{"formula": "B₂Sc₃N₄P", "sg": "I-4m2, tetragonal", "xc": "GW (G0W0@HSE06)", "calculated energy band gap [eV]": 1.5}
{"formula": "KNa₂AsO₄", "sg": "I-42m, tetragonal", "xc": "HSE12s", "calculated energy band gap [eV]": 5.8}
{"formula": "Al₇As₅Sb₂", "sg": "R3m, rhombohedral", "xc": "hybrid DFT (HSE06)", "calculated energy band gap [eV]": 1.1}
{"formula": "SmCr₂Si₂", "sg": "I4/mmm, tetragonal", "xc": "TASK", "calculated energy band gap [eV]": 0.0}
{"formula": "SnSi3Te8", "sg": "C2", "xc": "N12", "calculated energy band gap [eV]": 0.8}
{"formula": "MgGeIn₂O₅", "sg": "P3m1, trigonal", "xc": "rev-vdW-DF2", "calculated energy band gap [eV]": 0.9}
{"formula": "Hf₅C₄O", "sg": "R-3m, rhombohedral", "case": "under uniaxial strain of -3% in the [11-20] direction", "xc": "hybrid DFT (HSE06)", "calculated energy band gap [eV]": 0.0}
{"formula": "phenanthrene (C₁₄H₁₀)", "case": "pressure: 3 GPa", "xc": "N12-SX", "calculated energy band gap [eV]": 3.4}
{"formula": "Nb4W2CoNi", "sg": "R-3m", "xc": "DFT-PBEsol", "calculated energy band gap [eV]": 0.0}
{"formula": "CoNiAl₁₂", "sg": "P-1, triclinic", "case": "under uniaxial strain of -1.2% in the [001] direction", "xc": "DFT (r2SCAN)", "calculated energy band gap [eV]": 0.0}
{"formula": "In4GaN5", "sg": "I-4", "case": "+2.4% biaxial strain in the (001) plane", "xc": "rev-vdW-DF2", "calculated energy band gap [eV]": 0.0, "experimental value": "Ga0.2In0.8N (alloy, P63mc): band gap 0.98 eV (film, 10 K, photoluminescence)"}
{"formula": "HfMn₂Ga₄", "sg": "Immm, orthorhombic", "xc": "hybrid DFT (HSE06)", "calculated energy band gap [eV]": 0.0}
{"formula": "Cr₂FeGaN", "sg": "P4/mmm, tetragonal", "case": "(001) plane strained biaxially by +2.4%", "xc": "hybrid DFT (HSE06)", "calculated energy band gap [eV]": 0.0}
{"formula": "Fe₅Ga", "sg": "P4/mmm, tetragonal", "xc": "MS1", "calculated energy band gap [eV]": 0.0}
{"formula": "AuSn₄InSb₄", "sg": "P2, monoclinic", "case": "under uniaxial strain of -0.5% in the [001] direction", "xc": "hybrid DFT (HSE06)", "calculated energy band gap [eV]": 0.0}
{"formula": "YbPd₃B₂", "sg": "P6/mmm, hexagonal", "xc": "hybrid DFT (HSE06)", "remark": "4f levels left out", "calculated energy band gap [eV]": 0.0}
{"formula": "orthorhombic SrSnO₃", "sg": "Pnma, orthorhombic", "xc": "DFT-PBEsol", "calculated energy band gap [eV]": 2.0, "experimental value": "optical gap 3.88 eV (orthorhombic, powder, UV-Vis reflectance)"}
{"formula": "BaTa4C6", "sg": "P4/mmm", "case": "-1% uniaxial strain along [110]", "xc": "DFT (LDA)", "calculated energy band gap [eV]": 0.0}
{"formula": "MgCdTe₂", "sg": "P-4m2, tetragonal", "xc": "DD-r2SCANH", "calculated energy band gap [eV]": 2.7}
{"formula": "MnP-type VS", "case": "under uniaxial strain of -1.6% in the [100] direction", "xc": "DFT-PBEsol", "calculated energy band gap [eV]": 0.0}
{"formula": "Mn₂CoIn", "sg": "F-43m, cubic", "xc": "PBEsol+DMFT", "calculated energy band gap [eV]": 0.0}
{"formula": "BiVF₆", "sg": "R-3, rhombohedral", "xc": "LDA+U", "calculated energy band gap [eV]": 2.7}
{"formula": "Pu2Rh2In", "sg": "P4/mbm", "case": "+2.4% uniaxial strain along [100]", "xc": "TM", "calculated energy band gap [eV]": 0.0}
{"formula": "NaCl-type ScSe", "xc": "WC", "calculated energy band gap [eV]": 0.0}